Calculated properties

LDA run on calcium fluoride hydride in F-43m, La substituting for Ca, 1/8 substitution finished: computed widest gap near the Fermi level = 3.595 eV, computed gap between filled and empty levels = 0.000 eV
HSE06@PBE run on 3R-molybdenum(IV) telluride, ultrathin sheet, 3L (remark: doubtful) finished: ionization potential = 4.75 eV [measured: MoTe2 (P63/mmc): ionisation energy = 4.9 eV ((0001) face, photoemission)]
MACE-MPA-0 (machine-learned potential) run on AlBN2 in R3m, neutral N vacancy (next to 1 Al and 3 B), 28-atom supercell, elemental reference states finished: formation energy = 3.74 eV
rev-vdW-DF2 run on gallium(III) antimonide(110) surface, 17.6 Å thick film finished: ionization potential = 4.56 eV [measured: ionisation energy = 4.91 eV ((110) face)]
GGA-PBE run on HgSbTe2 in P-6m2 finished: volume = 37.6 Å³ per atom
GFN1-xTB (tight binding) run on ordered Sn0.2Si0.8C in Cm finished: computed widest gap near the Fermi level = 1.789 eV, computed gap between filled and empty levels = 1.789 eV
LDA run on GaScIn2O6 in R3 (remark: doubtful: it includes the strain energy of another functional's geometry) finished: energy of mixing from GaIn3O6 and GaSc3O6 in the R3 structure = 9.889 meV/atom
MS2 run on GeTiSn2O8 in R3m finished: computed band gap = 2.93 eV
LDA run on carbon in R-3m, ultrathin sheet, 4L finished: computed band gap = 0.00 eV [measured: C (graphene, P6/mmm): band gap = 0.0 eV (monolayer)]
r²SCAN run on Ru2PSb in Pmn21, (100) surface, 6.3 Å film finished: density of states within about 0.2 eV of the Fermi level = 0.490 states/eV per atom
GGA-PBE run on Al5P4Sb in Imm2 finished: density = 2.815 g/cm³, mean distance to the nearest neighbour = 2.412 Å, lattice constant a = 3.990 Å, lattice constant b = 19.99 Å, lattice constant c = 5.631 Å, mean distance from Al to its 4 nearest neighbours = 2.447 Å
PBE+D3(BJ) run on In3Sb3SeTe8 in Cm finished: lattice constant a = 21.82 Å, lattice constant b = 4.261 Å, lattice constant c = 11.02 Å, density = 6.610 g/cm³, mean distance to the nearest neighbour = 2.930 Å, β of the conventional cell = 117.5 °
AM05 run on Cr2CO(11-20) surface in P-6m2, 6.8 Å thick film (remark: doubtful) finished: work function = 4.20 eV
BLYP run on tetragonal scheelite bismuth vanadium tetraoxide(001) surface, 11.6 Å thick film (remark: doubtful: it includes the strain energy of another functional's geometry) finished: surface energy = 0.20 J/m²
PET-MAD-S 1.6 (machine-learned potential) run on Cu2NF in P-4m2, neutral Cu vacancy, 32-atom supercell, elemental reference states finished: formation energy = 1.06 eV
RPBE run on tungsten digermanide(110) surface in I4/mmm, 4.7 Å thick film (remark: doubtful: it includes the strain energy of another functional's geometry) finished: surface energy = 1.42 J/m²